Computed values

We ran DFT-PBEsol on FeB (space group Cmcm, orthorhombic) (spins 120° spiral) and found that its average nearest-neighbor distance ⟨d<sub>NN</sub>⟩ is 1.964 Å.

When CrAu<sub>3</sub> (space group Pm-3m, cubic) (spins 120° spiral) is calculated with DFT (LDA), the magnetization M is 0.00 μB/atom.

We ran DFT-HSE06 on LaCuAuGe<sub>2</sub> (space group I-4m2, tetragonal) (remark: without LO-TO splitting) and found that its ω<sub>max</sub>(Γ) is 245 cm⁻¹.

In experiments on Be3N2 (Ia-3), the band gap is 3.8 eV (film, ellipsometry). When β-Be<sub>3</sub>N<sub>2</sub> (+3% biaxial strain in the (0001) plane) is calculated with DFT-HSE06, the calculated bandgap is 4.76 eV.